cubic AgSbO3 (space group Fd-3m); DFT (r2SCAN); high-frequency dielectric constant 4.25; lowest optical phonon frequency -39 cm-1; ω_max(Γ) with LO–TO splitting 824 cm-1
cubic Rb-Au compound RbAu (space group Pm-3m); DFT (PBE); mean atomic volume 37 Å³ per atom [expt.: volume 34.64 Å³/atom (diffraction)]
cubic Ca-In compound Ca3In (space group Fm-3m); DFT (r2SCAN); crystal density 3.01 g/cm^3; energy relative to competing phases 112 meV atom⁻¹; cohesive energy 2.44 eV/atom; electronic density of states at the Fermi level N(E_F) 0.78 per eV per atom
B2 NiGa (space group Pm-3m), compare: structure; RPBE against the same structure; RPBE energy relative to the lower-energy structure reported for its trial 54 meV atom⁻¹
trigonal thallium arsenide TlAs (space group P-3m1); DFT (r2SCAN); magnetic moment per atom 0.0 μB/atom
monoclinic holmium antimonide Ho2Sb5 (space group P21/m); r2SCAN+rVV10; spin polarization of the current (negative for minority spin) 0.0 %; rms group velocity of electrons at the Fermi energy 3.65 10⁵ m/s; smallest principal value of the plasma frequency tensor 0.90 eV; ρ × λ 63.5 10⁻¹⁶ Ω m²; ρλ figure of merit along the optimum axis 44.6 10⁻¹⁶ Ω m²; product of bulk resistivity and mean free path along the least favourable axis 178.6 10⁻¹⁶ Ω m²
hexagonal Ti-Ir-Ga compound TiIrGa (space group P63/mmc); r2SCAN+rVV10; largest atomic magnetic moment 0.31 μB; saturation magnetisation μ_0M_s 0.00 T; Fermi-level spin polarization magnitude 0.0 %; min(E_non-FM) − E_FM -5 meV per magnetic atom
tetragonal scandium titanium niobium oxide ScTiNbO6 (space group P42nm); r2SCAN, of the electrons alone, at long wavelengths; refr. index 2.419; double refraction 0.139
rhombohedral sodium aluminum oxide Na2AlO2 (space group R-3m); r2SCAN+rVV10; E_form -2.1 eV/atom
monoclinic potassium thorium vanadium oxide KTh2V3O12 (space group C2/c); DFT (r2SCAN); E_form -3.1 eV/atom
orthorhombic K5NaO2Cl2 (space group Amm2); r2SCAN+rVV10; lowest optical phonon frequency at Γ 32 cm-1; ω_max(Γ) with LO–TO splitting 430 cm-1
LaNiSi3 (space group I4mm); DFT (r2SCAN); E_form -0.7 eV/atom